First-principles data

Q: What does AM05 give for Mg2SSe (P-4m2)?
A: The Voigt–Reuss–Hill shear modulus is 17.28 GPa, the VRH Young's modulus is 46.58 GPa, the C11 is 80.37 GPa, the C12 is 28.61 GPa and the C13 is 44.67 GPa.

Task: estimate the PET-OMat-S (machine-learned potential) result for orthorhombic B8CaMg (Pmn21).
Answer: Voigt–Reuss–Hill shear modulus 120.9 GPa and VRH Young's modulus 285.6 GPa

When AlCo (Pm-3m) is measured, the Young's modulus is 300 GPa (B2, 250 K).
Task: estimate the EAM (force field) result for B2 AlCo (Pm-3m).
Answer: Voigt–Reuss–Hill shear modulus 30.33 GPa, VRH Young's modulus 84.49 GPa, C11 140.6 GPa, C12 126.8 GPa and C44 71.42 GPa

Q: What does PET-OMAD-S (machine-learned potential) give for Cd6ZnS7 (Cm)?
A: The Voigt–Reuss–Hill shear modulus is 18.58 GPa, the VRH Young's modulus is 50.64 GPa, the Poisson's ratio νH in the Hill approximation is 0.362, the polycrystalline longitudinal sound velocity is 4.240 km s⁻¹, the polycrystalline transverse sound velocity is 1.969 km s⁻¹ and the Debye temperature from elastic constants is 229.3 K.

Task: estimate the SevenNet-l3i5 (machine-learned potential) result for cubic CGaW3 (Pm-3m).
Answer: Voigt–Reuss–Hill shear modulus 48.55 GPa, VRH Young's modulus 136.1 GPa, C11 350.0 GPa, C12 172.3 GPa, C44 31.61 GPa and Poisson's ratio νH in the Hill approximation 0.402

Task: estimate the SevenNet-l3i5 (machine-learned potential) result for rhombohedral Al2BiO6Ru (R3).
Answer: Voigt–Reuss–Hill shear modulus 73.28 GPa, VRH Young's modulus 191.3 GPa, C11 302.0 GPa, C12 150.3 GPa, C13 94.70 GPa and C33 222.6 GPa

Q: What does PET-MAD-S 1.6 (machine-learned potential) give for WMo2N3 (C2/m)?
A: The Voigt–Reuss–Hill shear modulus is 174.7 GPa, the VRH Young's modulus is 441.6 GPa, the Poisson's ratio νH in the Hill approximation is 0.264, the polycrystalline longitudinal sound velocity is 6.855 km s⁻¹, the polycrystalline transverse sound velocity is 3.883 km s⁻¹ and the Debye temperature from elastic constants is 597.2 K.

Q: What does PET-OMAD-S (machine-learned potential) give for trigonal Mo2N6Nb3Zr (P3m1)?
A: The Voigt–Reuss–Hill shear modulus is 185.5 GPa, the VRH Young's modulus is 462.1 GPa, the C11 is 481.9 GPa, the C12 is 185.0 GPa, the C13 is 185.5 GPa and the C33 is 682.2 GPa.

Q: What does MACE-MPA-0 (machine-learned potential) give for monoclinic Al5CoPt (Cm)?
A: The Voigt–Reuss–Hill shear modulus is 40.23 GPa, the VRH Young's modulus is 108.4 GPa, the Poisson's ratio νH in the Hill approximation is 0.347, the polycrystalline longitudinal sound velocity is 5.198 km s⁻¹, the polycrystalline transverse sound velocity is 2.514 km s⁻¹ and the Debye temperature from elastic constants is 345.0 K.

Task: estimate the MACE-MPA-0 (machine-learned potential) result for cubic Cu4In7Sn (P-43m).
Answer: Voigt–Reuss–Hill shear modulus 19.61 GPa, VRH Young's modulus 52.62 GPa, C11 84.38 GPa, C12 40.73 GPa and C44 18.26 GPa

Q: What does PBE+D3(BJ) give for trigonal MoSSe (P-3m1)?
A: The Voigt–Reuss–Hill shear modulus is 43.00 GPa, the VRH Young's modulus is 103.8 GPa, the C11 is 207.4 GPa, the C12 is 47.16 GPa and the C13 is 12.38 GPa.

Q: What does DFT (LDA) give for orthorhombic GaInPSb (Pmm2)?
A: The Voigt–Reuss–Hill shear modulus is 32.42 GPa and the VRH Young's modulus is 82.78 GPa.

Task: estimate the MACE-MPA-0 (machine-learned potential) result for cubic Co3Pd (Pm-3m).
Answer: Voigt–Reuss–Hill shear modulus 101.2 GPa, VRH Young's modulus 257.4 GPa, C11 282.4 GPa, C12 141.2 GPa, C44 128.7 GPa and Poisson's ratio νH in the Hill approximation 0.272

Q: What does EAM (force field) give for rhombohedral Ag2Au5 (R-3m)?
A: The Voigt–Reuss–Hill shear modulus is 30.86 GPa, the VRH Young's modulus is 86.52 GPa, the C11 is 204.2 GPa, the C12 is 129.3 GPa, the C13 is 113.2 GPa and the C33 is 202.5 GPa.

Q: What does Stillinger-Weber (force field) give for cubic Cd3Se4Zn (P-43m)?
A: The Voigt–Reuss–Hill shear modulus is 31.63 GPa, the VRH Young's modulus is 80.19 GPa, the C11 is 91.60 GPa, the C12 is 40.42 GPa, the C44 is 36.45 GPa and the Poisson's ratio νH in the Hill approximation is 0.268.

Q: What does EAM (force field) give for TiMoCoAl (Pmmm) (remark: doubtful: it relaxed to a cell whose proportions differ from the given one's by over 8%)?
A: The Voigt–Reuss–Hill shear modulus is 29.40 GPa, the VRH Young's modulus is 81.38 GPa, the Poisson's ratio νH in the Hill approximation is 0.384, the polycrystalline longitudinal sound velocity is 5.055 km s⁻¹, the polycrystalline transverse sound velocity is 2.193 km s⁻¹ and the Debye temperature from elastic constants is 295.2 K.

Task: estimate the PET-OMAD-S (machine-learned potential) result for Tl2WCl6 (Fm-3m).
Answer: Voigt–Reuss–Hill shear modulus 7.82 GPa, VRH Young's modulus 20.73 GPa, C11 26.87 GPa, C12 16.33 GPa, C44 10.18 GPa and Poisson's ratio νH in the Hill approximation 0.326

In the lab, NNb (hexagonal epsilon, P63/mmc) shows a shear modulus of 201 GPa (ceramic, 300 K, ultrasonic measurements). In the lab, NNb (ε, hexagonal, P63/mmc) shows a Young's modulus of 480 GPa.
Task: estimate the DFT (r2SCAN) result for tetragonal NNb (I41md).
Answer: Voigt–Reuss–Hill shear modulus 244.8 GPa, VRH Young's modulus 589.3 GPa, C11 726.1 GPa, C12 151.5 GPa and C13 146.1 GPa

Task: estimate the PET-OMAD-S (machine-learned potential) result for B2NP (P3m1).
Answer: Voigt–Reuss–Hill shear modulus 161.4 GPa, VRH Young's modulus 386.9 GPa, C11 378.6 GPa, C12 83.33 GPa, C13 108.9 GPa and C33 618.4 GPa

Q: What does SevenNet-l3i5 (machine-learned potential) give for tetragonal Co7Fe8Pt (P4/mmm)?
A: The Voigt–Reuss–Hill shear modulus is 52.05 GPa, the VRH Young's modulus is 133.5 GPa, the C11 is 100.1 GPa, the C12 is 86.85 GPa, the C13 is 108.5 GPa and the C33 is 214.2 GPa.

Q: What does EAM (force field) give for L12-ordered Fe3Pt?
A: The Voigt–Reuss–Hill shear modulus is 36.02 GPa, the VRH Young's modulus is 100.5 GPa, the C11 is 170.1 GPa, the C12 is 153.4 GPa, the C44 is 84.19 GPa and the Poisson's ratio νH in the Hill approximation is 0.395.

Task: estimate the PET-OMat-S (machine-learned potential) result for LiMgPtSn (F-43m).
Answer: Voigt–Reuss–Hill shear modulus 34.83 GPa, VRH Young's modulus 91.77 GPa, C11 100.9 GPa, C12 75.05 GPa, C44 65.89 GPa and Poisson's ratio νH in the Hill approximation 0.317

Q: What does DFT-PBEsol give for tetragonal N2PSbSr6 (P4/mmm)?
A: The Voigt–Reuss–Hill shear modulus is 41.12 GPa, the VRH Young's modulus is 97.55 GPa, the C11 is 118.2 GPa, the C12 is 19.40 GPa and the C13 is 17.90 GPa.

Task: estimate the DFT (LDA) result for CsCl-type RuSi (Pm-3m).
Answer: Voigt–Reuss–Hill shear modulus 122.1 GPa, VRH Young's modulus 321.1 GPa and ΔE relative to P213 -8.11 meV/atom